Calculated properties

Formula; Space group; System; Theory; Remark; Volume [Å³/atom]; experimental value
SrSiSb; #146; at 1 GPa; PBEsol; -; 28.4; -
Au2AgN; #123; -1% biaxial strain in the (001) plane; PBEsol; -; 18.7; -
GeSn5; #119; at 1 GPa; GFN1-xTB (tight binding); -; 31.6; -
Zn5MgO6; #156; +2% biaxial strain in the (0001) plane; PET-OMat-S (machine-learned potential); -; 12.6; -
ordered Si0.875Ge0.125; #215; -1.2% biaxial strain in the (001) plane; GFN1-xTB (tight binding); -; 22.0; -
ordered Ba0.5Sr0.5Zr0.5Ti0.5O3; #47; -0.8% uniaxial strain along [010]; rigid-ion Morse (force field); -; 13.4; -
ordered W0.5Mo0.5Se0.5Te1.5; #164; -; rev-vdW-DF2; -; 24.2; -
ScOs2; P63/mmc; +0.5% uniaxial strain along [1-100]; PBE; -; 16.8; -
Ag3Sb; P-6m2; +1% biaxial strain in the (0001) plane; PET-MAD-S 1.6 (machine-learned potential); -; 20.3; unstrained Ag3Sb (Pmm2): volume = 18.69 Å³/atom (diffraction)
Al2Cu3Ag3; #6; -; LDA; -; 13.7; -
InLi2Mg; #225; -; PBE; -; 18.9; -
Al2Ga2N3As; #156; -; PBEsol+D3; -; 13.2; -
wolframite-type magnesium tungstate; #13; -3% biaxial strain in the (010) plane; MACE-MPA-0+D3(BJ) (machine-learned potential); -; 10.9; unstrained MgWO4 (P2/c): volume = 11.00 Å³/atom (diffraction)
Nb3TaCN2; I4mm; at 6 GPa; MACE-MPA-0 (machine-learned potential); -; 11.9; -
In4BP3Sb2; Cm; -; PET-OMat-S+D3(BJ) (machine-learned potential); -; 25.1; -
α′-InAg3; -; at 10 GPa; PBE; -; 17.3; InAg3 (Pm-3m) at ambient pressure: volume = 17.79 Å³/atom (diffraction)
rhombohedral potassium niobate; -; -; r²SCAN; -; 13.0; KNbO3 (P4mm): volume = 12.98 Å³/atom (diffraction)
CdPbTe2; #123; at 1.5 GPa; r²SCAN; -; 30.6; -
ordered Hf0.75Ti0.25Si2; #21; +2% biaxial strain in the (001) plane; PBE; -; 16.2; -
rutile-type ruthenium dioxide; -; -2.4% biaxial strain in the (001) plane; PBEsol; -; 9.9; unstrained RuO2 (P42/mnm): volume = 10.45 Å³/atom (diffraction)
VTiNb2O8; #12; -; PBEsol; -; 10.9; -
HfPbO2S; #123; -; PET-OMat-S (machine-learned potential); -; 17.7; -
tetragonal dimanganese antimonide; -; -; vdW-DF2; "not the ground state; doubtful"; 19.8; volume = 18.17 Å³/atom (diffraction)
ordered W0.5Mo0.5S2; #187; at 0.5 GPa; PET-OMAD-S+D3(BJ) (machine-learned potential); -; 16.3; -
ZrSnSr2O6; #123; -; SevenNet-0 (machine-learned potential); -; 14.4; -
ordered Ta0.25Nb0.75S2; #10; +0.75% biaxial strain in the (001) plane; GFN1-xTB (tight binding); doubtful: this method may have relaxed the cell to another structure than the given one; 16.5; -
Ni3CoSi8; #65; -; PBEsol; -; 12.9; -
LiGaS2 (lithium thiogallate); #115; -; PET-OMat-S+D3(BJ) (machine-learned potential); -; 19.3; LiGaS2 (Pna21): volume = 19.90 Å³/atom (diffraction)
CrAgTe2; #160; -; PET-OMat-S (machine-learned potential); -; 26.4; -
MgZnO2; P4/mmm; +2% biaxial strain in the (001) plane; PET-OMAD-S (machine-learned potential); -; 9.8; -
ordered Ge1.5Si1.5N4; #5; -2.4% biaxial strain in the (010) plane; PET-OMat-S (machine-learned potential); -; 10.4; -
PdNi7; C2/m; -; PBEsol; -; 11.0; -